Calculated properties

ScIrFeB2 [I-4m2] | HISS | mean atomic volume: 11 Å^3/atom
Ba2ScBiN6 (barium scandium bismuth nitride) [No. 123], +1.6% [110] uniaxial strain | CHGNet 0.3.0 (machine-learned potential) | mean atomic volume: 17 Å^3/atom
hexagonal dinickel silicide | r2SCAN | mean atomic volume: 11 Å^3/atom [measured: volume 10.22 Å³/atom (diffraction)]
RhCuPt3 [I4mm] | BEEF-vdW | mean atomic volume: 15 Å^3/atom
Cu2SnSeTe2 [Cmc21] | SevenNet-0 (machine-learned potential) | isotropic shear modulus μ (Hill approximation): 8.87 GPa | Hill-averaged Young's modulus: 24.94 GPa | Poisson's ratio (Voigt–Reuss–Hill average): 0.406 | speed of sound (longitudinal, polycrystalline): 3.117 km s⁻¹ | transverse wave speed c_T in a polycrystalline solid: 1.239 km s⁻¹ | θ_D from elastic constants: 138.0 K
HfZrSe4 (hafnium zirconium selenide) [No. 10], keeping the ZrTiSe4 lattice | r2SCAN+rVV10 | mean distance to the closest neighbouring atom: 2.650 Å | mean distance d_avg of the 6 nearest atoms from the Hf site: 2.647 Å
CsRbLa2O4 [P-6m2] | WC | direction-averaged hole mass m_h (harmonic mean): 1.596 m_e
intermetallic MgMnRh2 [No. 225] | PBEsol (remark: not the ground state) | mean atomic volume: 14 Å^3/atom
intermetallic UPd5Al2 [No. 139], +0.75% (110) biaxial strain | PBEsol (remark: doubtful: the result may have an error that comes from the set-up or the analysis) | max. atomic spin moment m_s: 1.918 μB
Zr2V2B3 (zirconium vanadium boride) [No. 12], biaxially strained by +2% in the (010) plane, cell otherwise fixed | r2SCAN | density of states within about 0.2 eV of the Fermi energy: 0.617 states/eV per atom | E_strained − E_unstrained: 10.67 meV per atom | average in-plane normal stress (+ tensile, − compressive): 6.025 GPa
rock-salt HgO [Fm-3m], at 16 GPa | HSE06 | density of states within about 0.2 eV of the Fermi energy: 0.232 states/eV per atom | mean Fermi speed: 3.533 10⁵ m/s
TaNbNi [P4/nmm] | PBEsol | lowest optical phonon frequency at Γ (imaginary shown as negative): 73.18 cm⁻¹ | R(589 nm): 62.32 % | n(589 nm): 3.599 | extinction coefficient at 589 nm: 4.130 | n(193 nm): 1.123 | extinction coefficient at 193 nm: 2.910
LaTaN2O [P4mm] | BEEF-vdW (remark: without LO-TO splitting) | highest optical phonon frequency at Γ: 643 cm⁻¹
WSn3S5Se3 [Cm] | SevenNet-0 (machine-learned potential) | mean atomic volume: 25 Å^3/atom
hafnium oxide [No. 205], keeping the PtO2 lattice | HSE06 | theoretical smallest valence-to-conduction band gap at the same k-point: 6.540 eV | median photon energy of the optical transitions: 11.70 eV [measured: unstrained HfO2 (phase not stated): smallest direct gap 5.9 eV]
Be2HgSSe2 [Cmc21] | PBEsol | incompressibility: 73 GPa